DFT results

Q: What does MACE-MPA-0 (machine-learned potential) give for ordered GeS0.4Se0.6 (Immm, #71) (external pressure of 2 GPa)?
A: The cell volume per atom is 21.1 Å³ per atom.

Q: What does DFT (LDA) give for Na3OCl (Pm-3m) (+2% biaxial strain in the (111) plane)?
A: The cell volume per atom is 17.3 Å³ per atom.
Experimentally, unstrained Na3OCl (Pm-3m) has a volume of 18.18 Å³/atom (diffraction).

Task: estimate the DFT (PBEsol) result for Bi2RuFeO6 (R3, #146) ((11-20)-plane biaxial strain: -3%).
Answer: cell volume per atom 11.8 Å³ per atom

Q: What does MACE-MPA-0 (machine-learned potential) give for MgCuO2 (R-3m, #166)?
A: The cell volume per atom is 9.7 Å³ per atom.